Simulation summary

ScYPt2 [Amm2] was studied in SCAN+rVV10, where its D(E) averaged from about 0.2 eV below to about 0.2 eV above EF equals 0.705 states/eV per atom and its mean Fermi speed equals 4.301 10⁵ m/s.
Within r2SCAN0, Rb2KTcO4 [I-4] (at 2.5 GPa) is found to have a computed band gap of 3.26 eV.
Within DFT-PBEsol, YbCs2Cl4 [I4/mmm] (remark: without LO-TO splitting) is found to have a highest Γ-point phonon frequency of 252 1/cm.
Within DFT-r2SCAN, AuPtRhY [Pmmm] is found to have a crystallographic density Dx of 13.89 g/cm3, an average distance from each atom to its closest neighbor of 2.878 Å, a unit-cell edge length a of 3.990 Å, a b lattice parameter of 4.149 Å, a c-axis length of 4.215 Å and a mean bond length between the Y site and its 12 nearest neighbours of 2.913 Å.
cubic Na3Sb (+1% uniaxial strain along [001], other dimensions held) was studied in DFT-HSE06, where its computed band gap equals 1.04 eV. As measured, Na3Sb (hexagonal, Na3As type, P63/mmc) has a band gap of 1.1 eV (n-type).
NbSc2KO6 [R3] (on the lattice of KLu2NbO6) was studied in DFT-r2SCAN, where its wavenumber of the lowest-lying optical phonon at the Brillouin zone centre (negative if imaginary) equals 93.71 1/cm, its average electronic part of the relative permittivity equals 4.141, its n∞ (orientational average) equals 2.035 and its extraordinary minus ordinary refractive index equals -0.079.
Within OFR2, SrLiZn2Ga [Imm2] is found to have a D(E) averaged from about 0.2 eV below to about 0.2 eV above EF of 0.528 states/eV per atom.
A15 AuNb3 was studied in DFT-r2SCAN, where its D(E) averaged from about 0.4 eV below to about 0.4 eV above EF equals 1.138 states/eV per atom, its GH equals 66.10 GPa, its VRH Young's modulus equals 178.1 GPa, its elastic stiffness constant C11 equals 355.4 GPa, its elastic stiffness constant C12 equals 113.7 GPa and its elastic stiffness constant C44 equals 43.07 GPa.
In4ScLuS8 [C2/m] (-3% biaxial strain in the (010) plane, other dimensions held) was studied in DFT-r2SCAN, where its D(E) averaged from about 0.4 eV below to about 0.4 eV above EF equals 0.365 states/eV per atom, its strain energy Es equals 19.34 meV per atom and its mean in-plane normal stress in the tension-positive convention equals -4.571 GPa.
Within DFT-HSE06, B2 AlNi (+2% uniaxial strain along [110], other dimensions held) (remark: without LO-TO splitting) is found to have a highest Γ-point phonon frequency of 293 1/cm.
Within PET-OMAD-S (machine-learned potential), Ga4V2Ag [I4/mmm] (remark: doubtful: the cell is unstable against strain in DFT) is found to have a GH of 33.08 GPa, a VRH Young's modulus of 90.84 GPa, an elastic stiffness constant C11 of 140.0 GPa, an elastic stiffness constant C12 of 130.7 GPa, an elastic stiffness constant C13 of 81.94 GPa and an elastic stiffness constant C33 of 203.1 GPa.
Within DFT-PBEsol, RbBrF2 [R-3m] is found to have an εs of 5.3.
TaTi4C4 [I4/m] was studied in DFT-PBEsol, where its E_form equals -0.86 eV per atom.
Within MEAM (force field), Fe3Mn [Pm-3m] is found to have a GH of 46.35 GPa, a VRH Young's modulus of 127.1 GPa, a highest zone-center phonon frequency of the computed cell of 218.5 1/cm, an enthalpy of mixing ΔH_mix with respect to pure Fm-3m iron and Fm-3m manganese of -13.65 meV per atom, a Hill-averaged Poisson ratio of 0.371 and an isotropic aggregate VP of 5.397 km s⁻¹.
Within DFT-PBEsol, β-Ti4Bi2O11 (+0.5% uniaxial strain along [010]) is found to have a strain energy Es of 0.224 meV per atom and a uniaxial stress σ (positive in tension) of 1.193 GPa.
Within DFT-PBEsol, SrPdAs [P63/mmc] is found to have a cell volume per atom of 23.1 Å3/atom.
Ag2In2SeS3 [C2] was studied in DFT-HSE06, where its distance from sulfur to the closest atom in its first coordination shell equals 2.480 Å and its maximum first-shell bond length around sulfur equals 2.585 Å.
Within MACE-MPA-0 (machine-learned potential), orthorhombic CuLa2O4 is found to have a cell volume per atom of 14.0 Å3/atom. As measured, CuLa2O4 (Cmce) has a volume of 13.63 Å³/atom (diffraction).
Within r2SCAN+SOC, SnAuPd2Ag2 [P1] is found to have an E_form of -0.21 eV per atom.
Within M06-SX, Cd3HgSe3Te [P3m1] is found to have a computed band gap of 0.54 eV.
Within DFT-PBEsol, Si2C [I-4m2] is found to have a ρ × λ parallel to the c axis of 86.99 10⁻¹⁶ Ω m².
Within TASK, Ag2GeS2Te [Imm2] is found to have an average electron effective mass of 0.16 m₀.
Ni2PtCoFe2 [P4mm] (-2.4% biaxial strain in the (110) plane, other dimensions held) was studied in HISS (remark: doubtful: it relaxed to a cell whose proportions differ from the given one's by over 8%), where its computed band gap equals 0.00 eV.
Mo [P6/mmm] was studied in DFT-HSE06, where its wavenumber of the lowest-lying optical phonon at the Brillouin zone centre (negative if imaginary) equals -246.2 1/cm.
Within rVV10, Ti3TeO5 [P31m] is found to have a wavenumber of the lowest-lying optical phonon at the Brillouin zone centre (negative if imaginary) of 75.26 1/cm.
Within PBEsol+DMFT, W3Ti [Immm] is found to have a long-time d-shell moment in the paramagnet (maximum over sites) of 0.102 Bohr magnetons, a maximum equal-time d-shell moment of 1.585 Bohr magnetons and a quasi-particle mass in units of the bare band mass of 1.051.
AuLi3Cl4 [R3m] was studied in DFT-HSE06, where its computed minimum vertical band gap equals 2.999 eV.
Within SevenNet-l3i5 (machine-learned potential), AlCa2NO2 [Cmc2_1] is found to have a cell volume per atom of 14.9 Å3/atom.
Ti6PdPt [Pm-3] (+0.75% biaxial strain in the (110) plane) was studied in DFT-r2SCAN, where its wavenumber of the lowest-lying optical phonon at the Brillouin zone centre (negative if imaginary) equals 121.9 1/cm.
Within LAK, TiNbSi2 [Pmn2_1] (remark: doubtful: it includes the strain energy of another functional's geometry) is found to have an E_form of -0.64 eV per atom.
InScN2 [Pmma] was studied in PBEsol on HSE06 bands with spin–orbit coupling, where its electron mobility averaged over all directions at 300 K equals 398.9 cm² V⁻¹ s⁻¹ and its orientation-averaged mobility of holes at 300 K equals 52.42 cm² V⁻¹ s⁻¹.
ZnCoPtZr [I-4m2] was studied in DFT-r2SCAN, where its cell volume per atom equals 15.4 Å3/atom.